Computed values

Crystal  Symmetry  System  expt.  Method  Remark  Result
SnSi5C4Ge2  P3m1  +1.2% uniaxial strain along [1-100]  -  GFN1-xTB (tight binding)  -  volume 15.1 Å3/atom
PbHgAsBr  R3m, #160  -  -  PET-OMAD-S (machine-learned potential)  -  volume 35.1 Å3/atom
Sc₂O₃  Pbcn, #60  -  Sc2O3 (Ia-3): band gap = 6.0 eV (approximate)  PBE  -  computed electronic band gap 3.58 eV
ReFeAs  P6̄2m, #189  under an applied pressure of 5 GPa  -  PBE  -  magnetization M 0.09 μB/atom
MoP₂  C2/m, #12  -  -  PBE  doubtful: it includes the strain energy of another functional's geometry  formation enthalpy -0.51 eV/atom
VMoN₂  P3m1, #156  using the NbMoN₂ cell parameters  -  PBE  -  average DOS within approximately ±0.2 eV of the Fermi level 0.482 states/eV per atom
Sc₃In₂AlN₆  C2/m, #12  ε_biax = +3% in the (001) plane  -  GLLB-SC  -  hole effective mass (harmonic mean over directions) 0.719 m₀
greenockite (CdS)  -  -  -  RPBE+D3  -  softest optical mode frequency at q = 0 (negative if unstable) 39.48 cm-1
NiMgZn₂  P4/mmm, #123  using the NiHgZn₂ cell parameters  -  LDA  doubtful  ⟨vF⟩ 5.707 10⁵ m/s
GeSc₂S₂Te₂  Imm2, #44  -  -  HSE06  -  computed Eg^dir 1.683 eV
GeSi₃  R3m, #160  ε_biax = +1.5% in the (0001) plane  -  GW (G0W0@PBE)  -  computed Eg^dir 1.366 eV
hexagonal NbB₂  -  -  -  revPBE  -  average DOS within approximately ±0.2 eV of the Fermi level 0.360 states/eV per atom; ⟨vF⟩ 7.932 10⁵ m/s
SiC  P63mc  -  SiC (alpha, wurtzite, P63mc): electron mass = 0.6 m_e (300 K)  MS2  -  conduction-band effective mass 0.41 m₀
Ga₄SbP₃  P4̄3m, #215  -  -  GW (G0W0@PBE)  -  computed electronic band gap 0.97 eV
PtIrGe  F-43m  -  -  PET-OMat-S (machine-learned potential)  -  bulk modulus K 200 GPa
ScNbH2  Pmmm  +2.4% uniaxial strain along [100]  -  PBEsol  without LO-TO splitting  highest Γ-point phonon frequency 1442 cm-1
BeCo  Pm-3m  -  -  PBE  doubtful  spin polarization ratio near the Fermi energy -52.08 %
SrTiO₃  P4/mbm, #127  ε_biax = +1.6% in the (110) plane  -  PET-OMAD-S+D3(BJ) (machine-learned potential)  -  ΔE vs. the undeformed cell 6.960 meV per atom; mean in-plane stress (negative in compression) 5.831 GPa
GdSiNO₂  P6₃/mcm, #193  -  -  PBE+U  -  volume 14.1 Å3/atom
SrMg₂Bi₂  P3̄m1, #164  under uniaxial strain of +2.4% in the [112̄0] direction  -  PBEsol  -  a 4.798 Å; length of lattice vector c 7.845 Å; mass density 5.799 g/cm^3; nearest-neighbor distance averaged over all atoms 3.024 Å; shortest Bi–neighbor distance in the first coordination shell 2.932 Å; largest Bi–ligand distance in the first coordination shell 2.960 Å
K₂TaNbO₆  Fm3̄m, #225  -  -  PBE  -  formation enthalpy -2.58 eV/atom
AgBr  F-43m  -  AgBr (Fm-3m): volume = 24.07 Å³/atom (diffraction)  PBE+D3  -  volume 29.9 Å3/atom
InAlPAs  R3m, #160  -  -  GFN1-xTB (tight binding)  -  volume 23.6 Å3/atom
SnSiO₄  Cmmm, #65  ε_biax = +0.8% in the (100) plane  -  PBE  -  a 6.303 Å; b 6.559 Å; length of lattice vector c 3.004 Å; mass density 5.636 g/cm^3; nearest-neighbor distance averaged over all atoms 1.858 Å; shortest Sn–neighbor distance in the first coordination shell 2.040 Å
LiMnF3  R-3  -1.5% biaxial strain in the (11-20) plane  -  r²SCAN  -  volume 10.8 Å3/atom
CoNiSi₄  R3̄m, #166  -  -  vdW-DF-cx  -  average DOS within approximately ±0.2 eV of the Fermi level 0.193 states/eV per atom
BaSrZr₂O₆  Amm2, #38  under uniaxial strain of -2.4% in the [001] direction  -  SevenNet-0 (machine-learned potential)  -  volume 15.0 Å3/atom
Sb2Te3  -  sheet, +3% biaxial strain in its plane  -  r²SCAN+D3(BJ)  -  computed electronic band gap 0.63 eV
BaSrTi₂O₆  P4/mmm, #123  ε_biax = -1% in the (110) plane  BaSrTi2O6 (alloy, Pm-3m): smallest direct gap = 3.96 eV (film, optical transmittance)  PBE  -  computed Eg^dir 1.973 eV
CdHg₃Br₈  P4̄2m, #111  ε_biax = +2% in the (001) plane  -  PBE0@PBE  -  computed Eg^dir 3.282 eV
Cu₃S₂Se  P6̄m2, #187  under uniaxial strain of -1.2% in the [0001] direction  -  PBEsol  doubtful  uniaxial normal stress (compression negative) -1.876 GPa
body-centered tetragonal Ga  -  -  -  LDA  -  nearest-neighbor distance averaged over all atoms 2.877 Å; a 2.877 Å; length of lattice vector c 4.111 Å; avg. NN distance at the Ga site (12 neighbors) 2.887 Å